Formula; Space group; System; Functional; Remark; Result; experiment
wurtzite ZnTe; P63mc; -; PBE+D3(BJ); -; ΔHf -0.37 eV/atom; ZnTe (zincblende, F-43m): formation enthalpy = -119.2 kJ/mol, or -0.6177 eV/atom (298 K)
Si; Ia-3; +2% biaxial strain in the (001) plane; PBE; -; V/N 19.0 Å³ per atom; unstrained Si (Ia-3): volume = 18.26 Å³/atom (diffraction)
TiSnSSe₃; -; atomically thin sheet, +2% uniaxial strain along the shortest lattice vector; HSE06; -; calculated bandgap 0.00 eV; -
In3GaSbAs3; Pm; -1.5% biaxial strain in the (001) plane; PET-OMat-S (machine-learned potential); -; V/N 29.3 Å³ per atom; -
In3AlN4; Cm; -; PBE0@PBE; -; calculated bandgap 1.97 eV; -
trigonal Pt₂NiCu₃; No. 164; +2% equibiaxial strain in (0001); r2SCAN; -; net magnetization 0.22 μB/atom; -
BaSrRu2O6; Amm2; +1% uniaxial strain along [100]; PBE; -; "lattice constant a 7.607 Å; unit-cell parameter b 3.276 Å; lattice parameter c 10.41 Å; ρ 6.695 g/cm³; mean distance to the closest neighbouring atom 2.135 Å; min. O–1NN distance 1.965 Å"; -
CdI2-type magnesium bromide; No. 164; +0.5% equibiaxial strain in (0001); PBE+D3(BJ); -; V/N 26.5 Å³ per atom; -
hexagonal CrFePt₂P₂; No. 189; -; PET-OMat-S (machine-learned potential); -; "second-order elastic constant C11 -187.8 GPa; second-order elastic constant C12 481.8 GPa; second-order elastic constant C13 129.0 GPa; second-order elastic constant C33 144.5 GPa; second-order elastic constant C44 42.03 GPa"; -
TaNbC; P3m1; P3m1 order with 40% unlike pairs; PBE; -; V/N 14.0 Å³ per atom; -
hexagonal zirconium nitride (ZrN); No. 194; -4.5% equibiaxial strain in (0001); WC; -; calculated bandgap 0.00 eV; unstrained ZrN (phase not stated): band gap = 0 eV (metallic, no gap)
rhombohedral Hg₄ZnTe₅; No. 160; -; RPBE; doubtful: it includes the strain energy of another functional's geometry; ΔHf -0.09 eV/atom; -
hexagonal MgIn₂HfO₆; No. 187; -; MACE-MPA-0 (machine-learned potential); -; "second-order elastic constant C11 177.4 GPa; second-order elastic constant C12 182.8 GPa; second-order elastic constant C13 91.50 GPa; second-order elastic constant C33 192.2 GPa; second-order elastic constant C44 50.76 GPa"; -
tetragonal V₂CoP; No. 82; -; PBE; -; max. atomic spin moment ms 0.000 Bohr magnetons; -
cubic SiGe₇; No. 215; -; PET-MAD-S 1.6 (machine-learned potential); -; "HV (empirical estimate) 5.968 GPa; longitudinal acoustic velocity (polycrystalline average) 4.885 km/s; isotropic aggregate VS 2.829 km/s; θD from elastic constants 330.9 K"; -
monoclinic K₈LiAlP₄; No. 12; +1% equibiaxial strain in (010); SevenNet-l3i5 (machine-learned potential); -; V/N 37.6 Å³ per atom; -
lead selenide (PbSe); -; atomically thin sheet; PBE; -; ionization energy 4.49 eV; -
cubic hafnia; No. 225; -; r2SCAN; doubtful; ΔHf -3.85 eV/atom; HfO2 (phase not stated): formation enthalpy = -3.92 eV/atom (298 K)
monoclinic Al₆Se₇; No. 11; -; LDA; doubtful: it includes the strain energy of another functional's geometry; ΔHf -0.67 eV/atom; -
orthorhombic SrScSn₂Si₂; No. 38; -; PBEsol; -; "lattice constant a 6.374 Å; unit-cell parameter b 4.208 Å; lattice parameter c 10.18 Å; ρ 5.182 g/cm³; mean distance to the closest neighbouring atom 2.877 Å; min. Sn–1NN distance 2.845 Å"; -
cubic perovskite lanthanum ferrite; -; under 7.5 GPa pressure; r2SCAN; doubtful; V/N 11.2 Å³ per atom; LaFeO3 (Pnma) at ambient pressure: volume = 12.14 Å³/atom (275 K, diffraction)
monoclinic Ge₄S₅Te₃; No. 8; -; PBEsol; -; "ρ 5.322 g/cm³; mean distance to the closest neighbouring atom 2.506 Å; lattice constant a 12.10 Å; unit-cell parameter b 7.023 Å; lattice parameter c 7.408 Å; angle β between the conventional lattice vectors a and c 124.2 deg"; -
tetragonal SrLaCuO₄; No. 107; +3% equibiaxial strain in (001); r2SCAN+D3(BJ); -; density of states within about 0.2 eV of the Fermi energy 0.220 states/eV per atom; -
cubic potassium fluorosilicate; No. 225; +1.6% uniaxial deformation along [001]; PBE+D3; -; "E(ε) − E(0) -0.144 meV per atom; applied uniaxial stress (σ > 0 for tension) 0.368 GPa"; -